compound, symmetry, system, method, remark, result, observed
TaAlCa2O6, "Fm-3m, cubic", in the unit cell of Sr2AlTaO6, PBEsol, without LO-TO splitting, maximum zone-center phonon frequency (no LO-TO splitting) 865 cm^-1, -
La3AlO, Pm-3m, +2.25% shear strain between [110] and [001], PBEsol, without LO-TO splitting, maximum zone-center phonon frequency (no LO-TO splitting) 373 cm^-1, -
SrTiO3, R-3, "+3% biaxial strain in the (10-10) plane, other dimensions held", r2SCAN, -, average nearest-neighbor distance 2.009 Å; shortest Ti–X distance (X in the first shell) 1.894 Å; d_max from Ti to its first coordination shell 2.158 Å, -
VTa2Si2C5, "P3m1, trigonal", -, r2SCAN, without LO-TO splitting, maximum zone-center phonon frequency (no LO-TO splitting) 799 cm^-1, -
Au2S (gold(I) sulfide), "Pn-3m, cubic", 1 GPa, GW (G0W0 from PBEsol), -, "computed direct gap Eg,dir 2.766 eV", -
Hf2S (dihafnium sulfide), "P6_3/mmc, hexagonal", uniaxially strained by -1.2% along [11-20], SCAN, doubtful, density of states within about 0.2 eV of the Fermi energy 0.451 states/eV per atom, -
MgSr2Se3, "P-3m1, trigonal", -, r2SCAN, -, "lowest zone-center optical phonon frequency (negative if imaginary) 76.09 cm^-1; mean κ_lat (T = 300 K) 2.715 W/mK; lattice thermal conductivity perpendicular to the c axis at 300 K 2.330 W/mK; lattice thermal conductivity in the c direction at 300 K 3.486 W/mK; mean phonon thermal conductivity κph at 300 K, excluding phonon-isotope scattering 2.757 W/mK", -
L12 TiIr3, Pm-3m, at 20 GPa, OFR2, -, volume per atom 13 Å³ per atom, TiIr3 (Pm-3m) at ambient pressure: volume 14.21 Å³/atom (diffraction)
AlInGa2S4Se2, P1, -, HSE06, -, volume per atom 24 Å³ per atom, -
ScY2N2, "Cm, monoclinic", -, PET-OMat-S (machine-learned potential), -, B0 98 GPa, -
AuGeAs2, "C2/m, monoclinic", -, r2SCAN, -, density of states within about 0.2 eV of the Fermi energy 0.317 states/eV per atom; mean Fermi speed 9.253 10⁵ m/s, -
PdBaGe3, "I4mm, tetragonal", uniaxially strained by -1% along [110], PBEsol, -, density of states within about 0.2 eV of the Fermi energy 0.377 states/eV per atom; strain-induced change in total energy 0.660 meV/atom; applied uniaxial stress (σ > 0 for tension) -0.960 GPa, -